formula & space group & case & theory & volume [Å³ per atom] & expt. \\
\hline
AlB2-type magnesium diboride & - & -1.6% axial strain in the [0001] direction & vdW-DF-cx & 10 & unstrained MgB2 (P6/mmm): volume = 9.68 Å³/atom (diffraction) \\
rhombohedral NaInSe$_2$ & #166 & - & PET-OMAD-S (machine-learned potential) & 24 & volume = 23.79 Å³/atom (diffraction) \\
rock-salt strontium telluride & - & - & PW91 & 38 & - \\
Si5Sn & R32 & - & vdW-DF-cx & 18 & - \\
tetragonal ScAlN$_2$ & #123 & -1% axial strain in the [110] direction & CHGNet 0.3.0 (machine-learned potential) & 10 & - \\
orthorhombic indium & #64 & - & PET-MAD-S 1.6 (machine-learned potential) & 29 & In (I4/mmm): volume = 26.02 Å³/atom (diffraction) \\
cubic TiAgIrAl & #216 & - & DFT-LDA & 15 & - \\
cubic rubidium telluride & - & - & PET-MAD-S 1.6 (machine-learned potential) & 52 & - \\
LiAlSi & F-43m & at 10 GPa & DFT-LDA & 15 & LiAlSi (F-43m) at ambient pressure: volume = 17.38 Å³/atom (diffraction) \\
merenskyite (palladium ditelluride) & - & - & SevenNet-0 (machine-learned potential) & 26 & volume = 23.90 Å³/atom (113 K, diffraction) \\
cadmium telluride & - & biaxially strained by +2% in the (001) plane & GGA-PBEsol & 35 & unstrained CdTe (F-43m): volume = 34.01 Å³/atom (diffraction) \\
vanadium aluminum carbide MAX phase & - & under 3 GPa pressure & GGA-PBEsol & 12 & - \\
cubic RuIr$_3$ & #221 & - & GGA-PBEsol & 14 & - \\
rhombohedral aluminium carbide & - & under 16 GPa pressure & PET-OMat-S (machine-learned potential) & 11 & Al4C3 (R-3m) at ambient pressure: volume = 11.42 Å³/atom (diffraction) \\
tetragonal TiHfCO & #123 & - & r²SCAN & 11 & - \\
rhombohedral HgZnSe$_2$ & #160 & - & optB88-vdW & 27 & - \\
gallium(III) phosphide & - & - & PET-MAD-S 1.6 (machine-learned potential) & 20 & volume = 20.24 Å³/atom (diffraction) \\
zinc-blende boron arsenide & - & - & revTPSS & 14 & volume = 13.63 Å³/atom (diffraction) \\
cubic magnesium silver antimonide & #216 & - & DFT-LDA & 22 & MgAgSb (I-4c2): volume = 22.27 Å³/atom (diffraction) \\
tetragonal Hg$_2$STe & #115 & - & GGA-PBE & 32 & - \\
Janus SnSSe & P3m1 & +1% biaxial strain in the (0001) plane & DFT-LDA & 23 & - \\
TiWMoNi & F-43m & - & GGA-PBEsol & 14 & - \\
tetragonal B$_2$AsBi & #115 & - & PBE+SOC & 17 & - \\
anti-NiAs-type niobium mononitride & - & under 8 GPa pressure & PET-MAD-S 1.6 (machine-learned potential) & 10 & NbN (P63/mmc) at ambient pressure: volume = 10.55 Å³/atom (diffraction) \\
tetragonal Ta$_2$RuCu & #139 & - & GGA-PBE & 16 & - \\
rhombohedral RbLaO$_2$ & #166 & under 2.5 GPa pressure & GGA-PBEsol & 19 & RbLaO2 (R-3m) at ambient pressure: volume = 19.82 Å³/atom (diffraction) \\
TaNbMo2 & P2/m & - & optB88-vdW & 17 & - \\
MoIr & P-3m1 & - & GGA-PBEsol & 15 & MoIr (Pmma): volume = 14.64 Å³/atom (diffraction) \\
trigonal CaAl$_2$C$_2$ & #164 & - & SevenNet-l3i5 (machine-learned potential) & 13 & - \\
β-lithium aluminide & - & biaxially strained by +1% in the (001) plane & GGA-PBEsol & 16 & - \\
γ-titanium aluminide & #123 & -0.8% axial strain in the [110] direction & GGA-PBEsol & 16 & - \\
MoVN2 & P-6m2 & - & GGA-PBEsol & 9 & - \\